DFT results

BN (boron nitride) (F-43m), (110)-oriented surface, 12.8 Å film
functional: non-SCC DFTB+LJ (tight binding)
theoretical minimum direct band gap: 4.839 eV
measured: BN (hexagonal (layered), P63/mmc): smallest direct gap 6.42 eV (film, 300 K, photocurrent excitation spectroscopy)

HfS4Ti (P2/m)
functional: DFT-LDA
theoretical minimum direct band gap: 0.367 eV

AlAs3GaIn (Imm2)
functional: PBEsol+SOC
theoretical minimum direct band gap: 0.346 eV

In2GaSb3 (P3m1), (11-20) surface, 6.8 Å film
functional: DFT-LDA
remark: doubtful: the gap is so narrow that the bands may be crossed or inverted
theoretical minimum direct band gap: 0.508 eV

tetragonal TlSe (I4/mcm), (101) surface, 8.1 Å film
functional: GLLB-SC
theoretical minimum direct band gap: 1.954 eV
measured: bulk TlSe (I4/mcm): smallest direct gap 1.05 eV (along c, polarised optical measurement)

InGaZnO4 (IGZO) (R3m)
functional: HSE
theoretical minimum direct band gap: 3.099 eV
measured: InGaZnO4 (R-3m): band gap 3.5 eV (single crystal)

(010)-oriented Al4As5Ga surface (Cm), 4.0 Å film
functional: HSE06@PBE
theoretical minimum direct band gap: 2.760 eV

antifluorite Li2Se (Fm-3m), (111) surface, 6.9 Å film
functional: HSE
theoretical minimum direct band gap: 4.007 eV

GaS (P-6m2), sheet, 1 layer
functional: HSE06@PBE
theoretical minimum direct band gap: 3.732 eV
measured: bulk GaS (P63/mmc): smallest direct gap 2.83 eV (single crystal, 298 K, peak position, possibly excitonic, reflection peak)

(11-20)-oriented InN2Sc surface (P3m1), 7.1 Å film
functional: GGA-PBE
theoretical minimum direct band gap: 1.437 eV

(100)-oriented Al3As3Ga2P2 surface (Imm2), 7.9 Å film
functional: HSEsol
theoretical minimum direct band gap: 2.215 eV

AlB3N2P2 (Cm), free-standing 2D crystal, 2 layers
functional: HSE06@PBE
theoretical minimum direct band gap: 3.130 eV

Lu2Si2O7 (lutetium pyrosilicate) (C2/m), (110)-oriented surface, 10.6 Å film
functional: r²SCAN
theoretical minimum direct band gap: 4.707 eV
measured: bulk Lu2Si2O7 (C2/m): optical gap 7.15 eV (10 K, exciton peak in synchrotron VUV luminescence excitation)

AlAs2Ga2P (I-4m2)
functional: GGA-PBE
theoretical minimum direct band gap: 1.389 eV

(010)-oriented LiNaS2 surface (C2/m), 6.9 Å film
functional: HSE06@PBE
theoretical minimum direct band gap: 2.258 eV

(101)-oriented TlSe-type thallium indium diselenide surface, 7.8 Å film
functional: GGA-PBE
theoretical minimum direct band gap: 1.578 eV
measured: TlInSe2 (TlSe type, I4/mcm): smallest direct gap 1.36 eV (single crystal, forbidden direct transition, extrapolated to zero pressure, optical absorption)